Simulation summary

Formula & Symmetry & Method & Volume per atom [Å3/atom] & observed \\
\hline
SrSiP$_2$ & I$\bar{4}$2d & DFT-r2SCAN & 23.0 & - \\
TiCd & P4/nmm & DFT-r2SCAN & 18.8 & volume = 18.88 Å³/atom (diffraction) \\
SiBPN4 & R3 & DFT-r2SCAN & 11.7 & - \\
SrRhPtSi$_2$ & I$\bar{4}$m2 & DFT-r2SCAN & 17.9 & - \\
LiCdZnF6 & P42nm & DFT-r2SCAN & 12.0 & - \\
V$_5$Cr$_6$Al & Immm & DFT-r2SCAN & 13.2 & - \\
C$_{15}$H$_{14}$Cl$_2$FNO$_3$ & P$\bar{1}$ & r²SCAN+rVV10 & 10.3 & - \\
copper(II) hexafluorotitanate (CuTiF$_6$) & I4/mmm & r²SCAN+U & 14.6 & - \\
Sr10CuFe4O20 & I4/m & r²SCAN+U & 13.1 & - \\
MgAuAl$_3$ & I4mm & DFT-r2SCAN & 18.7 & - \\
Co$_2$RhIr$_2$ & Cmmm & DFT-r2SCAN & 12.9 & - \\
Sr$_2$Ca$_5$Sn$_3$N$_2$ & Cmmm & DFT-r2SCAN & 25.5 & - \\
La$_2$RuIr$_3$Si$_4$ & P$\bar{4}$m2 & DFT-r2SCAN & 17.6 & - \\
La$_3$Mg$_2$Zn & Cmmm & DFT-r2SCAN & 29.6 & - \\
Ta2VO6 & C2/m & r²SCAN+U & 12.6 & Ta2VO6 (P42/mnm): volume = 11.05 Å³/atom (diffraction) \\
Sr2AgGeSi2 & Fmmm & DFT-r2SCAN & 24.3 & - \\
Ni$_5$Pt$_6$ & P2/m & DFT-r2SCAN & 14.0 & - \\
Zr$_2$Nb & P4/nmm & DFT-r2SCAN & 21.5 & - \\
ThNiSn & F-43m & DFT-r2SCAN & 23.5 & volume = 23.35 Å³/atom (diffraction) \\
NaTlP$_2$O$_6$ & C2/c & DFT-r2SCAN & 14.9 & - \\
K$_4$SnSiS$_6$ & P1 & r²SCAN+rVV10 & 28.0 & - \\
CaGeO$_2$(OH)$_2$ & Cc & DFT-r2SCAN & 10.5 & - \\
Y$_6$Zn$_2$S & P2$_1$/c & DFT-r2SCAN & 27.0 & - \\
Ba2Au5Ga & I4mm & DFT-r2SCAN & 27.1 & - \\
SrPd$_3$In$_3$ & P6$_3$/m & DFT-r2SCAN & 23.0 & - \\
Sc$_2$ZrSe & Cmcm & DFT-r2SCAN & 20.8 & - \\
NiRh$_{14}$Zn & Amm2 & DFT-r2SCAN & 13.6 & - \\
SrPt2GaGe & P4/nmm & DFT-r2SCAN & 19.7 & - \\
LaPd$_2$PtSi & P4mm & DFT-r2SCAN & 18.9 & - \\
Ru$_3$AuAl$_4$ & Pmmm & DFT-r2SCAN & 13.7 & - \\
Cs$_3$F$_5$ & Fdd2 & DFT-r2SCAN & 22.9 & - \\
RbLiIrCl$_6$ & P312 & r²SCAN+rVV10 & 27.5 & - \\